Computed values

DFT-r2SCAN gives rhombohedral Sr4RuO6 [R-3c] a rigidity modulus of 56 GPa and a Young's modulus E of 143 GPa.

r2SCANh gives trigonal TiSi15C16 [P3m1] a calculated band gap of 2.93 eV.

DFT-PBEsol gives monoclinic Ta3AuC2Sb [P21/m] a bulk modulus B0 of 189 GPa.

DFT-r2SCAN gives a (0001) slab of trigonal Li2AgIn4Rh5F30 [P-3] (another cut) (remark: may be polar) a γ_surf of 1.02 J/m2.

DFT-PBEsol gives the (211) surface of CsCl-type RhIn [Pm-3m] a γ_surf of 1.45 J/m2.

HSE06+D3 predicts that trigonal lithium hexafluorobismuthate [P-3] has a calculated direct gap Eg^dir of 2.59 eV, a calculated band gap with SOC of 2.61 eV, a mass density of 5.26 g cm⁻³ and a ΔE vs. competing phases of 71 meV per atom.

DFT-r2SCAN predicts that the (0001) surface of Ti3Ag2B4 [P-3m1] has a H2O adsorption energy ΔE_ads in the molecular state from r2SCAN of -0.28 eV.

DFT-r2SCAN predicts that cubic CeCu4Cd [F-43m] has a mass density of 8.82 g cm⁻³, a ΔE vs. competing phases of -1 meV per atom, an E_coh per atom of 3.61 eV/atom and a density of states at the Fermi energy of 0.64 per eV per atom.

r2SCAN+rVV10 gives a (11-1) slab of monoclinic Bi9Sn8Te9 [C2/m] (remark: perhaps lowered by a distortion) a γ_surf of 0.37 J/m2.

DFT-r2SCAN predicts that the (103) surface of Ti3W3Re3Pd [P4/mmm] has a γ_surf of 3.05 J/m2.

the study of doping limits (r2SCAN, against HSE06's band edges) gives orthorhombic ordered Ba0.5Sr0.5Ge0.5Si1.5 [Pnma] a p-type pinning level E_pin − E_VBM of -0.28 eV and an n-type doping limit below the conduction band minimum of -0.52 eV.

DFT-r2SCAN predicts that tetragonal Ba2AlB4O9Cl [P42nm] has a total magnetic moment per atom of 0.00 μB/atom.

DFT-r2SCAN gives the (121) surface of Tb2Fe2NiSi5 [Ibam] a γ_surf of 1.66 J/m2.

r2SCAN+rVV10 gives cubic MgNiAs [F-43m] a mass density of 5.62 g cm⁻³, a ΔE vs. competing phases of 75 meV per atom, an E_coh per atom of 3.71 eV/atom and a density of states at the Fermi energy of 0.52 per eV per atom.

r2SCAN+rVV10 predicts that trigonal ordered Ga0.25Al0.75GeAsO6 [P-3] has a total magnetic moment per atom of 0.00 μB/atom.

DFT-r2SCAN gives a (11-22) slab of hexagonal Ta5N6 [P63/mcm] a γ_surf of 2.21 J/m2.

the study of a defect in DD-RSH-CAM (with r2SCAN+rVV10's lattice and size correction) predicts that an O vacancy (VO) in monoclinic ThHfO4 [P2/c] has an EA − E_VBM of the defect (DD-RSH-CAM) of 6.13 eV and a deepest defect level from the nearest band edge (DD-RSH-CAM) of 2.97 eV.

r2SCAN+U+rVV10 predicts that tetragonal Ba3Ti2O7 [I4/mmm] has a total magnetic moment per atom of 0.00 μB/atom.

DFT-PBEsol predicts that a (20-1) slab of monoclinic Li2Mg2Mo3O8 [Cm] (remark: may be polar) has a γ_surf of 1.45 J/m2.

DFT-r2SCAN gives YGe2VTe6 [Fdd2] a total magnetic moment per atom of 0.00 μB/atom.

DD-r2SCANH with spin-orbit coupling predicts that rhombohedral K4PbF6 [R-3c] has a calculated band gap of 8.20 eV.

HSE06+D3 predicts that monoclinic PbSnS2 [P21/c] has a total magnetic moment per atom of 0.00 μB/atom.

r2SCAN+rVV10 gives orthorhombic BaHgSe2 [Pnma] a total magnetic moment per atom of 0.00 μB/atom.

DFT-r2SCAN gives TiTa2Tl [P4/nmm] a calculated band gap of 0.00 eV.

DFT-r2SCAN gives a neutral B vacancy in Be3B2N4 [P63mc] a net moment change per monovacancy (ΔM_vac) of 3 Bohr magnetons.

HSE06 with spin-orbit coupling predicts that orthorhombic K2Pd3S4 [Fmmm] has a calculated band gap of 2.02 eV.

QSGW gives tetragonal Sc2O2Te [I4/mmm] a calculated band gap of 1.16 eV.

DFT-r2SCAN predicts that the (010) surface of CaPtIn2 [Cmcm] has a γ_surf of 0.82 J/m2.

r2SCAN+rVV10 predicts that triclinic Y10O9(O2)6 [P1] has a formation energy of -3.15 eV/atom.

DFT-r2SCAN gives orthorhombic CuHg2InS4 [Pmn21] a formation energy E_f of the most favorable swap defect between two different elements of 0.18 eV.

r2SCAN+rVV10 gives monoclinic tin sesquiselenide [C2/m] a surface energy weighted by Wulff facet area fractions of 0.27 J/m2, an area fraction of the dominant facet family in the Wulff shape of 34 %, a Wulff shape flatness of 1.07, an equilibrium crystal shape (ECS) elongation of 1.42, a degree of sphericity of the equilibrium crystal habit of 0.86 and a formation energy E_f of 5 nm NPs of -0.346 eV/atom.

As measured, HgTe (F-43m) has a band gap of 0 eV (a semimetal, at an unstated temperature). G0W0 with spin-orbit coupling gives orthorhombic mercury(II) telluride [Pnma] a calculated band gap of 0.93 eV.